Calculated properties

When Ca2IrGaO6 in C2/m (+1.5% biaxial strain in the (010) plane, other dimensions held) is calculated with PBEsol, the calculated band gap is 0.00 eV. We ran r²SCAN on TiCo<sub>2</sub>CuAlGa in Pmm2, orthorhombic (Pmm2-ordered, unlike-pair fraction 0%) and found that its density is 7.297 g/cm³, its mean distance to the nearest neighbour is 2.476 Å, its lattice constant a is 2.898 Å, its lattice constant b is 4.099 Å and its lattice constant c is 12.49 Å. When Ba<sub>2</sub>Al<sub>3</sub>FeO<sub>8</sub> in P3, trigonal is calculated with revTPSS, the net magnetic moment is 0.36 μB/atom. When Mg<sub>5</sub>AgIn in P4/mmm, tetragonal is calculated with vdW-DF-C09, the volume is 22.0 Å³/atom. We ran r²SCAN on LiNbO3-type ZnSnO<sub>3</sub> in R3c, rhombohedral (+3.6% [1-100] uniaxial strain) and found that its volume is 11.4 Å³/atom. We ran PBEsol on MgY<sub>2</sub>Ag in Amm2, orthorhombic and found that its density of states within about 0.2 eV of the Fermi level is 1.199 states/eV per atom, its mean Fermi velocity is 2.403 10⁵ m/s and its energy relative to the P4/mmm structure is 84.32 meV/atom. We ran LDA on TiTaNbN3 in P3m1 (at 6 GPa) and found that its density of states within about 0.2 eV of the Fermi level is 0.432 states/eV per atom. Experimentally, Sr2Cu3O5 (Cmmm) has a = 3.929 Å (290 K, powder X-ray diffraction, on the paper's own axes). We ran r²SCAN on Sr<sub>2</sub>Cu<sub>3</sub>O<sub>5</sub> in Cmmm, orthorhombic and found that its lattice constant a is 3.922 Å, its lattice constant b is 19.38 Å, its lattice constant c is 3.476 Å, its density is 5.604 g/cm³ and its mean distance to the nearest neighbour is 2.053 Å. When Nb<sub>6</sub>Cr<sub>2</sub>Sn in Imm2, orthorhombic (biaxial ε<sub>∥</sub> = +3%, (001) plane) is calculated with WC, the density of states within about 0.2 eV of the Fermi level is 1.118 states/eV per atom. We ran PBEsol on CrTiNbN<sub>3</sub> in I4mm, tetragonal (remark: not the ground state) and found that its net magnetic moment is 0.33 μB/atom. When IrB2 in Pmmn is calculated with PBEsol, the lowest optical phonon at the zone centre (negative if imaginary) is 65.44 cm⁻¹, the reflectance at 589 nm is 51.56 %, the refractive index at 589 nm is 2.219, the extinction coefficient at 589 nm is 2.822, the refractive index at 193 nm is 2.387 and the extinction coefficient at 193 nm is 1.751. We ran rev-vdW-DF2 on PtV2Se6 in C2/m (spins ferromagnetic) and found that its net magnetic moment is 0.11 μB/atom.